First-principles data

When InP (F-43m) is measured, the bulk modulus is 72.47 GPa. PBE+D3(BJ) predicts that WZ indium monophosphide has an incompressibility of 65 GPa.

SevenNet-0 (machine-learned potential) predicts that dialuminum triselenide (Al2Se3) [No. 146] (+2.25% biaxial strain in the (0001) plane, other dimensions held) has a ΔE vs. the undeformed cell of 5.262 meV atom⁻¹ and a direction-averaged in-plane stress σip (positive for tension) of 1.377 GPa.

PBE predicts that Zn2MgO3 [No. 186] (+1% biaxial strain in the (10-10) plane) has a V/N of 12.4 Å3/atom.

PBEsol gives Pb3CdS4 [R-3m] a density ρ of 7.428 g/cm3, a nearest-neighbor distance averaged over all atoms of 2.864 angstrom, an a of 4.087 angstrom, a cell parameter along the c axis of 39.97 angstrom and an average distance from the S site to its 6 nearest neighbors of 2.891 angstrom.

PBEsol gives NbGaC2 [No. 186] (remark: doubtful: the gap is so narrow that the bands may be inverted) a directionally averaged hole effective mass (harmonic mean) of 0.766 m0.

PBE gives ZrLi2TeO6 [No. 146] (+0.8% biaxial strain in the (0001) plane) (remark: doubtful) a birefringence n∥ − n⊥ relative to the optic axis of 0.045.

PBEsol gives HfTaBa2O6 [No. 123] an E_form of -3.26 eV atom⁻¹.

MACE-MPA-0 (machine-learned potential) predicts that Al2AsSb [No. 115] (+2% biaxial strain in the (001) plane) has a wavenumber of the lowest-lying optical phonon at the Brillouin zone centre (negative if imaginary) of 81.15 1/cm.

PBEsol predicts that W3VO8 [C2/m] (on the lattice of Ti3VO8) has a nearest-neighbor distance averaged over all atoms of 1.901 angstrom and an average distance from the W site to its 6 nearest neighbors of 1.963 angstrom.

PET-OMat-S+D3(BJ) (machine-learned potential) gives rhombohedral indium(II) selenide (+1% uniaxial strain along [0001]) a V/N of 29.5 Å3/atom.

MACE-MPA-0 (machine-learned potential) gives In4SbAs3 [No. 215] (+3% biaxial strain in the (001) plane) a wavenumber of the lowest-lying optical phonon at the Brillouin zone centre (negative if imaginary) of 49.05 1/cm.

PBE predicts that SnGe [No. 186] has a relative total energy (R-3m phase taken as zero) of -61.11 meV atom⁻¹.

SevenNet-l3i5 (machine-learned potential) gives Mg4BaSi3 [No. 123] an E_form of -0.26 eV atom⁻¹.

PBE0 gives Cd3S2Se [No. 156] a theoretical minimum direct band gap of 2.226 eV.

PBEsol predicts that macedonite (lead(II) titanate) (+1% biaxial strain in the (001) plane) has a ΔE vs. the undeformed cell of 1.339 meV atom⁻¹ and a direction-averaged in-plane stress σip (positive for tension) of 1.711 GPa.

GLLB-SC gives SiGe [No. 44] (-0.75% biaxial strain in the (100) plane) a theoretical minimum direct band gap of 1.380 eV.

PBEsol gives Ga3Al3N3As2P [P31m] an a of 6.138 angstrom, a cell parameter along the c axis of 5.924 angstrom, a density ρ of 4.407 g/cm3, a nearest-neighbor distance averaged over all atoms of 2.051 angstrom, a shortest As–neighbor distance in the first coordination shell of 2.346 angstrom and a distance from arsenic to the furthest atom in its first coordination sphere of 2.428 angstrom.

PBEsol predicts that Zn4MgS3Se2 [No. 160] (-1.6% biaxial strain in the (0001) plane) has an effective mass of electrons of 0.15 m0.

SevenNet-l3i5 (machine-learned potential) gives HfNiO3 [No. 161] an incompressibility of 175 GPa.

Experiment gives NbC (Fm-3m) a formation enthalpy of -33 kcal/mol (NaCl type, 298 K). PBE gives B1 columbium carbide (remark: doubtful: it includes the strain energy of another functional's geometry) an E_form of -0.62 eV atom⁻¹.

In the lab, unstrained Sn2Al2Sr3 (Immm) shows a volume of 31.21 Å³/atom (diffraction). PBEsol gives Sn2Al2Sr3 [No. 71] (+3% biaxial strain in the (001) plane) a V/N of 32.3 Å3/atom.

RPBE+D3 gives Ga7InSe8 [No. 156] (+2.4% shear strain between [1-100] and [0001]) an effective mass of electrons of 0.13 m0.

PBEsol predicts that Zr3Hf2O10 [No. 12] has an effective mass of electrons of 0.86 m0.

SevenNet-0 (machine-learned potential) gives AgPt3Au2 [C2] (+1.6% biaxial strain in the (001) plane) a V/N of 17.0 Å3/atom.